At the r2SCAN meta-GGA level, CrPt₅P in P4/mmm shows a volume of 15 Å³ per atom.
According to r2SCAN+rVV10, CsSnF₃ in R3m has a volume of 22 Å³ per atom. Measurements on CsSnF3 (P21/c) find a volume of 22.72 Å³/atom (296 K, diffraction).
At the r2SCAN meta-GGA level, Cs₂Al₂Sb₂O₇ in P-3m1 shows a volume of 20 Å³ per atom.
At the r2SCAN meta-GGA level, NpOCl in P4/nmm shows a volume of 19 Å³ per atom.
At the r2SCAN+rVV10 level, CuInSnS₄ in Imma shows a volume of 21 Å³ per atom.
According to r2SCAN+rVV10, BaSi in Cmcm (no spin) has a volume of 31 Å³ per atom. Experimentally, BaSi (Cmcm) has a volume of 30.97 Å³/atom (diffraction).
According to r2SCAN meta-GGA, Ca₂ZrS₄ in Imma has a volume of 26 Å³ per atom.
According to r2SCAN+rVV10, Zr₂Ga₂SiTe in Cmcm has a volume of 20 Å³ per atom.
At the DFT (PBEsol) level, La₂RhCuAs₂ in P-6m2 shows a volume of 21 Å³ per atom.
At the r2SCAN meta-GGA level, BaPd₂As₂ in I4/mmm shows a volume of 21 Å³ per atom.
According to r2SCAN+rVV10, RbLaPt4 in P-3m1 has a volume of 20 Å³ per atom.
According to r2SCAN meta-GGA, AgLaOS in P4/nmm has a volume of 19 Å³ per atom. When AgLaOS (P4/nmm) is measured, the volume is 18.53 Å³/atom (diffraction).
According to r2SCAN+rVV10, SrPdBi in Pnma has a volume of 26 Å³ per atom.
According to r2SCAN meta-GGA, Ca2NCl in R-3m has a volume of 19 Å³ per atom.
At the vdW-DF-cx level, ZrSe₃ in P2₁/m shows a volume of 23 Å³ per atom. Experiment gives ZrSe3 (P21/m) a volume of 23.74 Å³/atom (diffraction).
At the r2SCAN+rVV10 level, Be2PoTe in R3m shows a volume of 24 Å³ per atom.
At the r2SCAN meta-GGA level, Na₁₆W₅Mo₃O₃₂ in Cmm2 shows a volume of 13 Å³ per atom.
According to r2SCAN meta-GGA, Ir₃Be₂ in I4/mmm has a volume of 12 Å³ per atom.
According to r2SCAN meta-GGA, NaPt₃P in P4/nmm has a volume of 17 Å³ per atom.
According to r2SCAN meta-GGA, Cs₅GdO₄ in Pmmn has a volume of 29 Å³ per atom.
According to r2SCAN meta-GGA, Sr₂CuNiN₂ in P2₁/m has a volume of 18 Å³ per atom.
At the r2SCAN meta-GGA level, LaCoGa₂Ge in I4mm shows a volume of 19 Å³ per atom.
According to r2SCAN meta-GGA, Rh₃Sn₃Ge₄ in Im-3m has a volume of 18 Å³ per atom.
At the r2SCAN meta-GGA level, LuSiCN in R-3m shows a volume of 12 Å³ per atom.
At the r2SCAN+rVV10 level, Pt₂Ag₇ in P-3m1 shows a volume of 16 Å³ per atom.
At the r2SCAN meta-GGA level, NaBaH3 in Pnma shows a volume of 16 Å³ per atom.
According to r2SCAN+rVV10, Mg₂P₂Se₆ in R-3 has a volume of 24 Å³ per atom. In the lab, it shows a volume of 23.91 Å³/atom (diffraction).
At the r2SCAN meta-GGA level, BaPt₂Al₂ in I4/mmm shows a volume of 22 Å³ per atom.
According to r2SCAN meta-GGA, Ni6Sn2Si in P-62m has a volume of 13 Å³ per atom.
According to r2SCAN+rVV10, ThAuSn in P63mc has a volume of 25 Å³ per atom.
According to r2SCAN meta-GGA, ThNi₄In in F-43m has a volume of 15 Å³ per atom.
According to r2SCAN meta-GGA, AcAsO4 in P21/c has a volume of 15 Å³ per atom.